At the PET-OMat-S (machine-learned potential) level, indium(III) nitride (+3.6% equibiaxial strain in (0001)) shows an elastic strain energy of 28.10 meV atom⁻¹ and an average in-plane stress (σxx + σyy)/2 (tensile > 0) of 7.444 GPa. According to PET-OMAD-S (machine-learned potential), Ag3Pd (#221) has a bulk modulus of 130 GPa. According to PET-OMAD-S (machine-learned potential), Hf3Be (#194) has a bulk modulus of 99 GPa. According to LDA, sphalerite (zinc(II) sulfide) has a volume of 18.5 A^3/atom. In experiments on it, the volume is 20.51 Å³/atom (diffraction). According to HSE06@PBE, gallium(III) phosphide has a theoretical lowest direct bandgap of 2.804 eV. In the lab, GaP (F-43m) shows a smallest direct gap of 2.89 eV. According to GGA-PBE, rubidium fluoride (#225) (lattice parameters set to CsF values) has a bulk modulus of 9 GPa. When unstrained RbF (Fm-3m) is measured, the bulk modulus is 30.1 GPa (4.2 K). At the LDA level, hexagonal Na3Sb (P63/mmc) (+2% biaxial strain in the (0001) plane) shows a hole effective mass (harmonic mean over directions) of 0.179 m_e, an elastic strain energy of 4.117 meV atom⁻¹ and an average in-plane stress (σxx + σyy)/2 (tensile > 0) of 1.200 GPa. According to PET-MAD-S 1.6 (machine-learned potential), 3R-silver indium oxide (+3.6% equibiaxial strain in (0001)) has an elastic strain energy of 21.56 meV atom⁻¹ and an average in-plane stress (σxx + σyy)/2 (tensile > 0) of 6.159 GPa.